DFT results

According to HSE06, tetragonal O<sub>8</sub>PbSrW<sub>2</sub> [I-4] has a calculated band-gap energy of 4.91 eV.
According to PBEsol, tetragonal NiPt<sub>2</sub>Zn [I4/mmm] (nonmagnetic calculation) has a calculated band-gap energy of 0.00 eV.
At the HSE06 level, TiZnSn [P63/mmc] shows a calculated band-gap energy of 0.00 eV.
According to HSE06, hexagonal AlLaOSi [P6<sub>3</sub>mc] (pressurized to 5 GPa) has a calculated band-gap energy of 0.96 eV.
At the PBEsol level, Tl2BiO5 [C2/c] (-1.5% uniaxial strain along [100]) shows a calculated band-gap energy of 0.00 eV.
At the LDA level, M'-LuTaO4 [P2/c] shows a calculated band-gap energy of 3.97 eV.
In the lab, Cu2S3Si (Cc) shows a band gap of 2.56 eV (powder). According to HSE06, monoclinic Cu<sub>2</sub>S<sub>3</sub>Si [Cm] has a calculated band-gap energy of 0.55 eV.
According to optB88-vdW, SbSe [P-3m1] has a calculated band-gap energy of 0.00 eV.
At the r2SCANh level, triclinic C<sub>14</sub>H<sub>6</sub>Br<sub>2</sub>O<sub>2</sub> [P-1] shows a calculated band-gap energy of 2.01 eV.
At the LDA level, triclinic C<sub>12</sub>H<sub>10</sub>Cl<sub>2</sub>ZnN<sub>2</sub>O<sub>4</sub> [P-1] shows a calculated band-gap energy of 2.08 eV.
Measurements on Ta2AlC (211 MAX phase, P63/mmc) at ambient pressure find a band gap of 0 eV (a metal, no gap). According to HSE12s+SOC, Ta2AlC MAX phase [P63/mmc] (at 10 GPa) has a calculated band-gap energy of 0.00 eV.
According to HSE06, monoclinic AgAuN<sub>2</sub>O<sub>6</sub> [P2] (pressurized to 8 GPa) has a calculated band-gap energy of 2.13 eV.